First-principles data

crystal & space group & case & expt. & theory & remark & result \\
\hline
CrBr3 & R-3 & -1.5% biaxial strain in the (0001) plane, other dimensions held & unstrained CrBr3 (rhombohedral BiI3 type, R-3): ordered moment 2.83 μB (for Cr, polarized neutron diffraction) & vdW-DF-C09 & - & hole mass (harmonic mean over directions) 2.723 m_e; largest spin moment on one atom 3.050 μB \\
Cd$_{6}$Se$_{5}$Te & Cm & +0.8% biaxial strain in the (100) plane & - & LDA & doubtful: the gap is so narrow that the bands may be inverted & hole mass (harmonic mean over directions) 0.119 m_e \\
Sr$_{2}$PbTiO$_{6}$ (strontium lead titanium oxide) & Amm2 & - & - & PBEsol & - & hole mass (harmonic mean over directions) 1.363 m_e \\
rhombohedral perovskite lanthanum aluminium oxide & - & +1.6% biaxial strain in the (0001) plane & - & optB88-vdW & doubtful & hole mass (harmonic mean over directions) 1.116 m_e \\
cubic PbHfO3 & Pm-3m & - & - & SCAN & doubtful & hole mass (harmonic mean over directions) 0.483 m_e \\
Pb$_{2}$SnTiO$_{6}$ (lead tin titanium oxide) & Pmm2 & - & - & LDA & - & hole mass (harmonic mean over directions) 0.536 m_e \\
2H-tungsten(IV) selenide & - & -3% biaxial strain in the (0001) plane & WSe2 (2H (Bernal-stacked) bilayer, P63/mmc): hole mass 0.38 m_e (few layers, 2 layers, scanning SET compressibility) & PBEsol & - & hole mass (harmonic mean over directions) 0.553 m_e \\
Sc$_{2}$In$_{2}$GaN$_{5}$ (scandium indium gallium nitride) & Imm2 & - & - & LDA & doubtful & hole mass (harmonic mean over directions) 0.470 m_e \\
Zn$_{5}$S$_{4}$Se & I$\bar{4}$m2 & +2.4% biaxial strain in the (001) plane & - & optB88-vdW & - & hole mass (harmonic mean over directions) 0.357 m_e; energy relative to the unstrained cell 5.699 meV/atom; mean in-plane stress, positive in tension 1.768 GPa \\
Ga$_{4}$In$_{2}$Se$_{3}$S$_{3}$ & - & ultrathin sheet, +6% uniaxial strain along a shortest lattice vector, other dimensions held & - & PBEsol & doubtful & hole mass (harmonic mean over directions) 3.357 m_e \\
cubic caesium silver indium bromide & - & - & - & r2SCAN & doubtful & hole mass (harmonic mean over directions) 0.527 m_e \\
ScGe$_{2}$SbTe$_{5}$ & P3m1 & +1% uniaxial strain along [11-20], other dimensions held & - & PBE+D2 & - & hole mass (harmonic mean over directions) 0.130 m_e \\
GaIn$_{3}$Se$_{3}$S & P3m1 & -0.8% biaxial strain in the (0001) plane & - & PBE+D3(BJ) & - & hole mass (harmonic mean over directions) 0.188 m_e; energy relative to the unstrained cell 1.178 meV/atom; mean in-plane stress, positive in tension -0.727 GPa \\
CdZnW$_{2}$O$_{8}$ (cadmium zinc tungsten oxide) & P2 & - & - & TPSS & doubtful & hole mass (harmonic mean over directions) 1.062 m_e \\
WMoCaSrO$_{8}$ & I$\bar{4}$ & +3% biaxial strain in the (001) plane & - & PBEsol & doubtful & hole mass (harmonic mean over directions) 2.615 m_e \\
PbSn$_{3}$O$_{4}$ (lead tin oxide) & Cm & at 2 GPa & - & rev-vdW-DF2 & - & hole mass (harmonic mean over directions) 1.252 m_e \\
GaAl7N8 & Cmmm & - & - & PBEsol & - & hole mass (harmonic mean over directions) 0.725 m_e \\
manganese thiophosphate (MnPS$_{3}$) & C2/m & +0.75% uniaxial strain along [010] & - & LDA & doubtful & hole mass (harmonic mean over directions) 1.080 m_e \\
GeC$_{5}$ & P3m1 & - & - & GFN1-xTB (tight binding) & - & hole mass (harmonic mean over directions) 0.789 m_e \\
GaB$_{7}$N$_{6}$P$_{2}$ & Cm & at 1.5 GPa & - & PBE+D4 & - & hole mass (harmonic mean over directions) 0.420 m_e \\
HfZr$_{3}$O$_{8}$ (hafnium zirconium oxide) & P$\bar{4}$m2 & -0.75% biaxial strain in the (001) plane & - & PBE & - & hole mass (harmonic mean over directions) 1.272 m_e; energy relative to the unstrained cell 2.301 meV/atom; mean in-plane stress, positive in tension -4.090 GPa \\
Ca$_{2}$PbSnO$_{6}$ (calcium lead tin oxide) & I4/m & at 6 GPa & - & r2SCAN & doubtful & hole mass (harmonic mean over directions) 1.347 m_e \\
GaAlN$_{2}$ (gallium aluminum nitride) & P3m1 & -1.5% biaxial strain in the (11-20) plane & - & PBE & - & hole mass (harmonic mean over directions) 0.705 m_e; energy relative to the unstrained cell 6.151 meV/atom; mean in-plane stress, positive in tension -5.803 GPa \\
MgZn$_{5}$O$_{6}$ (magnesium zinc oxide) & P$\bar{3}$m1 & -3% uniaxial strain along [11-20] & - & WC & - & hole mass (harmonic mean over directions) 1.031 m_e; energy relative to the unstrained cell 6.921 meV/atom; uniaxial stress, positive in tension -7.928 GPa \\